KH4MnO2Cl3 in P-1, triclinic, neutral O self-interstitial (O_{i}), 44-atom cell; r²SCAN+rVV10; calculated largest gap near E_F: 2.841 eV; calculated E_LUMO − E_HOMO: 2.841 eV
monoclinic Ba2CoSi2O7, neutral missing Ba atom (VBa), 24-atom cell; hybrid DFT (HSE06); calculated largest gap near E_F: 2.835 eV; calculated E_LUMO − E_HOMO: 2.835 eV; total spin magnetic moment of the cell: 8 μ_B; largest local spin magnetic moment μ_spin: 3.080 μ_B
HfSn3S4Se4 in P3m1, trigonal, neutral missing Sn atom (VSn) (site 1 of 3), 36-atom cell; revPBE0; calculated largest gap near E_F: 2.188 eV; calculated E_LUMO − E_HOMO: 2.188 eV
tantalum pentoxide (Ta2O5) in Cmmm, orthorhombic, neutral interstitial Li atom (Li_{i}), 28-atom cell; hybrid DFT (HSE06); calculated largest gap near E_F: 3.550 eV; calculated E_LUMO − E_HOMO: 0.000 eV; vs expt.: undoped Ta2O5 (phase not stated): band gap = 4.2 eV (300 K)
ordered Mg0.375Cd0.625S0.75Se0.25 in Cm, monoclinic, neutral Mg self-interstitial (Mg_{i}), 32-atom cell; hybrid DFT (HSE06); calculated largest gap near E_F: 1.499 eV; calculated E_LUMO − E_HOMO: 1.499 eV
SrSnGeO5 in C2/c, Pb substituting for Sn, 1 in 4; r²SCAN-L; calculated largest gap near E_F: 2.386 eV; calculated E_LUMO − E_HOMO: 2.386 eV
Y2Sc2GaN5 in R3m, rhombohedral, Zr on the Sc site (ZrSc) (site 2 of 2), 1 in 6; DFT (PBEsol); calculated largest gap near E_F: 0.217 eV; calculated E_LUMO − E_HOMO: 0.000 eV
gamma-GaSe in R3m, Re substituting for Ga (site 1 of 2), 1 in 14; HISS; calculated largest gap near E_F: 1.795 eV; calculated E_LUMO − E_HOMO: 1.795 eV; vs expt.: undoped GaSe (R3m): band gap = 2.0 eV
YInSe2 in R3m, neutral Y vacancy, 28-atom cell; DFT-LDA (remark: doubtful); calculated largest gap near E_F: 0.288 eV
scheelite scandium vanadate; hybrid DFT (HSE06); calculated largest gap near E_F: 4.117 eV; calculated E_LUMO − E_HOMO: 4.117 eV; vs expt.: ScVO4 (I41/amd): optical gap = 3.49 eV (77 K, lowest band of the luminescence excitation spectrum)
AgCN4H4 in P-1, triclinic, Cd on the Ag site (CdAg), 1 in 4; HSE06+D3(BJ); calculated largest gap near E_F: 2.042 eV; calculated E_LUMO − E_HOMO: 0.930 eV; total spin magnetic moment of the cell: 1 μ_B; largest local spin magnetic moment μ_spin: 0.230 μ_B
K3H2F in I4/mmm, tetragonal, O on the F site (OF), 1 in 9; hybrid DFT (HSE06); calculated largest gap near E_F: 3.063 eV; calculated E_LUMO − E_HOMO: 1.995 eV; total spin magnetic moment of the cell: 1 μ_B; largest local spin magnetic moment μ_spin: 0.945 μ_B